crystal  symmetry  case  method  remark  result  experimental value
CuS  P63mc  -  r2SCAN  -  lowest ω_opt(Γ) (< 0 if imaginary) 25.21 cm⁻¹  -
WZ indium phosphide  -  -  SCAN+rVV10  -  volume 25 Å^3/atom  InP (F-43m): volume = 25.41 Å³/atom (diffraction)
CoIrMnGe  F-43m, no. 216  under 3 GPa  LDA  -  volume 12 Å^3/atom  -
Al4AgMg  C2/m, no. 12  (001) in-plane biaxial strain of +2.4%  PBEsol  -  N(E) within ~0.2 eV of E_F 0.369 states/eV per atom; energy relative to the unstrained structure 5.286 meV atom⁻¹; half-trace of the in-plane stress tensor (compression negative) 1.512 GPa  -
ordered In0.2Al0.8Sb  Imm2, no. 44  -  r2SCAN+SOC  doubtful: it includes the strain energy of another functional's geometry  enthalpy of formation -0.3 eV per atom  -
GaNi2Y2  Immm, no. 71  (001) in-plane biaxial strain of +1.5%  PET-OMat-S (machine-learned potential)  -  energy relative to the unstrained structure 3.070 meV atom⁻¹; half-trace of the in-plane stress tensor (compression negative) 1.696 GPa  -
pyrite-type SiN2  -  (001) in-plane biaxial strain of -2.4%  LDA  -  calculated VBM–CBM gap 5.3 eV  -
Ca3SiO5 (tricalcium silicate)  P-43m, no. 215  -  r2SCAN  -  enthalpy of formation -3.2 eV per atom  Ca3SiO5 (phase not stated): formation enthalpy = -688.1 kcal/mol (single crystal, 298 K)
La2OCl  R-3m  -  HSE06  -  lowest ω_opt(Γ) (< 0 if imaginary) 109.3 cm⁻¹  -
PtW4  R-3m, no. 166  at the lattice parameters of V4Pt  HSE06  -  N(E) within ~0.2 eV of E_F 0.609 states/eV per atom  -
Zn6TiSc2  P6/mmm, no. 191  -  rVV10  -  N(E) within ~0.2 eV of E_F 0.742 states/eV per atom; spin polarization near the Fermi level -12.76 %; maximum local spin moment 0.386 μB  -
CsRbS2  Imm2  -  LDA  -  electron effective mass 0.64 m_e  -
ordered Cs0.75Rb1.25S  Pm, no. 6  -  PBEsol  -  lowest ω_opt(Γ) (< 0 if imaginary) 27.37 cm⁻¹; average electronic part of the relative permittivity 3.847; long-wavelength index of refraction (isotropic average) 1.962  -
CsH2P  Cm, no. 8  -  PET-MAD-S 1.6+D3(BJ) (machine-learned potential)  -  G_VRH 15.54 GPa; Young's modulus (Voigt–Reuss–Hill average) 33.12 GPa; polycrystalline Poisson's ratio ν (Hill average) 0.066; longitudinal wave speed c_L in a polycrystal 3.247 km/s; polycrystalline transverse sound velocity 2.214 km/s; elastic Debye temperature θ_D 257.5 K  -
GaPdMg  P-6m2, no. 187  -  r2SCAN  -  volume 16 Å^3/atom  -
Mo5Nb  P4/mmm, no. 123  -  HSE06  doubtful: it includes the strain energy of another functional's geometry  enthalpy of formation -0.1 eV per atom  -
MnNiP4  P2/m  -  SevenNet-l3i5 (machine-learned potential)  -  G_VRH 48.55 GPa; Young's modulus (Voigt–Reuss–Hill average) 130.3 GPa; polycrystalline Poisson's ratio ν (Hill average) 0.342; longitudinal wave speed c_L in a polycrystal 6.412 km/s; polycrystalline transverse sound velocity 3.139 km/s; elastic Debye temperature θ_D 442.6 K  -
Ni3La2Ge  R-3m, no. 166  -  r2SCAN  -  N(E) within ~0.2 eV of E_F 0.804 states/eV per atom  -
PtZrSe2Te2  Pm, no. 6  -  rev-vdW-DF2  -  calculated VBM–CBM gap 0.0 eV  -
AlBa3O  Pm-3m, no. 221  at the lattice parameters of Ba3InO  LDA  -  calculated VBM–CBM gap 0.0 eV  -
Ga3Cu2Ca  P6/mmm, no. 191  -  r2SCAN  -  enthalpy of formation -0.3 eV per atom  -
NaTaF6  Fm-3m  -  B3PW91  -  lowest ω_opt(Γ) (< 0 if imaginary) 28.67 cm⁻¹  -
GaNi6As  P4/mmm, no. 123  -  r2SCAN  -  volume 11 Å^3/atom  -
NiAs-type SnPt  P63/mmc, no. 194  (11-20) in-plane biaxial strain of +1.6%  HSE06  without LO-TO splitting  highest optical phonon frequency at Γ 179 cm⁻¹  -
InSbO3  R3m, no. 160  -  PBEsol  -  directional harmonic mean hole mass ⟨1/m_h*⟩⁻¹ 1.892 m_e; G_VRH 24.44 GPa; Young's modulus (Voigt–Reuss–Hill average) 66.48 GPa; elastic modulus C11 157.2 GPa; elastic modulus C12 100.3 GPa  -
InGaAlBP4  I-4  -  PBEsol  -  calculated VBM–CBM gap 1.0 eV  -
In4Rb  I4/mmm, no. 139  -  HSEsol  -  lowest ω_opt(Γ) (< 0 if imaginary) 43.44 cm⁻¹  -
Sn2GaMn6Si3  Cmmm, no. 65  -  PBEsol  -  magnetic moment 0.8 μB/atom  -
Cu4AgZr  F-43m, no. 216  -  TPSS  -  N(E) within ~0.2 eV of E_F 0.552 states/eV per atom  -
AlZnAsSe  R3m, no. 160  -  PBEsol+D3(BJ)  without LO-TO splitting  highest optical phonon frequency at Γ 385 cm⁻¹  -
InAlBP3  Cm  +1.2% uniaxial strain along [010]  PBEsol+D3  -  volume 19 Å^3/atom  -
AlHgSeI  P3m1, no. 156  -  BEEF-vdW  -  volume 38 Å^3/atom  -